SrAg2SnS4 in I222, No. 23, ε_[010] = -2.4%, uniaxial by MS0 → atomic volume 24 A^3/atom
CuCo3Ni2 in Amm2, No. 38 by DFT-HSE06 → mean density of states in a window of roughly ±0.2 eV centred on E_F 0.288 states/eV per atom, spin polarization around the Fermi energy -26.42 %, largest atomic spin magnetic moment 2.169 Bohr magnetons
NbMn2Te6 in C2/m, No. 12, (010)-plane biaxial strain: +0.8% by HSEsol → net spin moment 0.7 Bohr magnetons per atom
rocksalt SrO in Fm-3m, No. 225 by vdW-DF2 → atomic volume 18 A^3/atom [lab value: volume = 17.18 Å³/atom (diffraction)]
TiMoN2 in R-3m, No. 166 by DFT-PBEsol → mean density of states in a window of roughly ±0.2 eV centred on E_F 0.541 states/eV per atom, Fermi velocity averaged over the Fermi surface 5.384 10⁵ m/s
Sb4Se3 in R-3m by rev-vdW-DF2 → G_Hill 23.19 GPa, aggregate Young's modulus Y (VRH) 58.61 GPa, C11 85.49 GPa, C12 28.20 GPa, C13 29.37 GPa, C33 44.92 GPa
Pb2CdSn2S5 in R-3m, No. 166, (0001)-plane biaxial strain: +1% by PET-OMat-S (machine-learned potential) → elastic strain energy 1.125 meV/atom, mean in-plane stress σ_∥ (positive = tensile) 0.722 GPa
Si20H46N2O2Zn2 in P-1 by HSE06+D3 → computed direct gap E_g,dir 4.271 eV
CdAl4Sb4S in R3m by SevenNet-0 (machine-learned potential) (remark: without LO-TO splitting) → highest Γ-point phonon frequency 404 1/cm
Au3Ag4 in I4/mmm, No. 139 by DFT-HSE06 → computed electronic band gap 0.0 eV
RhPt5Ru4 in P4/mmm, No. 123 by DFT-PBEsol (remark: doubtful) → mean density of states in a window of roughly ±0.2 eV centred on E_F 1.375 states/eV per atom
Sr2LuIn3O8 in R-3m, No. 166 by MACE-MPA-0 (machine-learned potential) → G_Hill 32.76 GPa, aggregate Young's modulus Y (VRH) 89.68 GPa, C11 172.0 GPa, C12 91.06 GPa, C13 78.66 GPa, C33 183.5 GPa